| formula | space group | functional | result | experiment |
|---|---|---|---|---|
| Rb2PdSe2 | Immm, orthorhombic | DFT-PBEsol | V/N 28.6 Å³ per atom | - |
| Mg2TiO4 (dimagnesium titanate) | C2/m, monoclinic | DFT-PBEsol | bulk modulus B_0 142 GPa | Mg2TiO4 (alloy, Fd-3m): bulk modulus = 175 GPa (synchrotron XRD in diamond-anvil cell to 14.9 GPa) |